| crystal | symmetry | system | method | remark | result | measured |
|---|---|---|---|---|---|---|
| rhombohedral BaAlCu₂ | R3m | lattice parameters set to BaMgCu₂ values | PBEsol | - | in-plane ρλ product 10.90 10⁻¹⁶ Ω m²; c-axis resistivity–mean free path product 31.15 10⁻¹⁶ Ω m² | - |
| tetragonal BeCdO₂ | I-42d | pressurized to 1.5 GPa | r2SCAN | without LO-TO splitting | highest Γ-point phonon frequency 694 cm⁻¹ | - |
| Ba2LaTaO6 | C2/m | - | HSE06+BSE | doubtful | lowest direct exciton binding energy 0.607 eV; index of refraction n at a wavelength of 589 nm accounting for electron-hole attraction 2.184 | - |
| Z phase (TaCrN) | - | +0.5% (100) biaxial strain | HISS | - | calculated energy gap 0.00 eV | - |
| tetragonal GdTeCl | P4/nmm | - | WC | - | net magnetization 2.33 μB per atom | - |
| Ga4AlSb4As | I-4m2 | - | MACE-MPA-0 (machine-learned potential) | - | minimum optical phonon frequency ω_min at the Γ point (imaginary modes negative) 46.78 cm⁻¹ | - |
| orthorhombic Sc₆Ir₃Ni₂Pd | Cmmm | - | PBEsol | - | volume per atom 16.1 Å³/atom | - |
| NaSnAs | R3m | - | PBEsol | doubtful | average electronic part of the relative permittivity 12.63; direction-averaged n(0) 3.554 | - |
| WC-type MoN | - | - | SCAN+rVV10 | - | electronic DOS in a window of about ±0.2 eV centered on the Fermi energy 0.522 states/eV per atom; mean Fermi velocity ⟨vF⟩ 6.612 10⁵ m/s | - |
| orthorhombic Cs₂SiP₂ | Ibam | - | DD-r²SCANH+SOC | - | calculated energy gap 2.61 eV | - |
| L12 Ag₃In | - | - | HSE12 | - | calculated energy gap 0.00 eV | - |
| monoclinic CsAuSe₃ | C2/c | - | r2SCAN | without LO-TO splitting | highest Γ-point phonon frequency 237 cm⁻¹ | highest zone-centre phonon = 243 cm⁻¹ (powder, far-IR absorption) |
| tetragonal NiCu₂Sn | P4/mmm | - | r2SCAN | without LO-TO splitting | highest Γ-point phonon frequency 225 cm⁻¹ | - |
| CaRuSi2 | P4/mmm | - | PBEsol | - | minimum optical phonon frequency ω_min at the Γ point (imaginary modes negative) 104.2 cm⁻¹ | - |
| monoclinic Ag₂MgSiS₃Se | Cm | - | LAK | - | calculated smallest direct gap 2.104 eV | - |
| cubic Sc₆Al₂O | Fm-3m | - | vdW-DF-cx | - | electronic DOS in a window of about ±0.2 eV centered on the Fermi energy 1.003 states/eV per atom | - |